First-principles data

Compound; Symmetry; System; Theory; Remark; Result; experiment
Hf2ZrSiO8; Amm2; on the lattice of Hf2ZrTiO8; DFT-PBEsol; -; hole effective mass mh* harmonically averaged over directions 2.635 m_0; -
orthorhombic Na4SbTaAs4; I222; -; PET-MAD-S 1.6 (machine-learned potential); -; formation energy per atom -0.40 eV per atom; -
trigonal ordered MoS1.5Te0.5; P3m1; -; PBE+D3(BJ); -; "cell length a 3.231 Å; lattice parameter c 12.46 Å; crystallographic density Dx 6.132 g/cm3; average nearest-neighbour interatomic distance 2.458 Å"; -
tetragonal BaMnPSb; I4/mmm; -; SevenNet-0 (machine-learned potential); -; formation energy per atom -0.65 eV per atom; -
Si2CGe; Pmm2; -; DFT-PBE; -; DOS near EF (about ±0.2 eV) 0.127 states/eV per atom; -
hexagonal bismuth vanadium sulfide BiVS4; P-6m2; spins ferromagnetic; PBE+D3(BJ); -; formation energy per atom -0.32 eV per atom; -
tetragonal BaTiO3; P4mm; -; DFT-PBE; without LO-TO splitting; highest-frequency Γ mode without LO–TO splitting 573 cm⁻¹; highest zone-centre phonon = 520 cm⁻¹ (tetragonal perovskite, powder, 300 K, Raman spectroscopy)
trigonal Pt-Ni-Cu-Al compound Pt2NiCuAl5; P3m1; +0.75% uniaxial strain along [0001]; PET-MAD-S 1.6 (machine-learned potential); -; "strain energy Es 0.259 meV per atom; stress along the uniaxial loading direction (positive for tension) 0.693 GPa"; -
hexagonal ordered Pd2Si0.5Ge0.5; P-6m2; -; DFT-PBEsol; -; mean atomic volume 14.2 Å^3/atom; -
tetragonal indium lithium oxide InLiO; P4/mmm; -0.75% biaxial strain in the (001) plane; DFT-r2SCAN; -; mean atomic volume 13.1 Å^3/atom; -
tetragonal rubidium lanthanum gold oxide RbLaAu4O8; I-4; -1.2% biaxial strain in the (001) plane; DFT-PBEsol; doubtful; hole effective mass mh* harmonically averaged over directions 3.275 m_0; -
trigonal scandium indium aluminum nitride ScInAl2N4; P3m1; -; DFT-PBEsol; -; "elastic constant C13 115.9 GPa; elastic constant C33 260.1 GPa; elastic constant C44 49.02 GPa; νH 0.330; longitudinal acoustic velocity (polycrystalline average) 7.481 km/s; aggregate shear-wave velocity VS 3.771 km/s"; -
trigonal ordered In0.25Ga0.75S; P3m1; -; r²SCAN+D3(BJ); -; calculated minimum direct band gap 1.705 eV; -
ZrTi2Cr2N5; R3m; +3% uniaxial strain along [0001]; DFT-PBE; doubtful; "DOS near EF (about ±0.2 eV) 0.352 states/eV per atom; maximum spin magnetic moment on a single atom 2.408 μ_B; strain energy Es 7.952 meV per atom"; -
cubic SrNbO3; -; -; DFT-PBE; -; "cell length a 4.060 Å; crystallographic density Dx 5.672 g/cm3; average nearest-neighbour interatomic distance 2.198 Å"; a = 4.023 Å (cubic perovskite)
cubic barium yttrium niobium oxide Ba2YNbO6; Fm-3m; +1.5% biaxial strain in the (110) plane; DFT-r2SCAN; -; "softest optical mode frequency at q = 0 (negative if unstable) -79.33 cm⁻¹; average high-frequency dielectric constant 4.422; long-wavelength index of refraction (isotropic average) 2.103"; -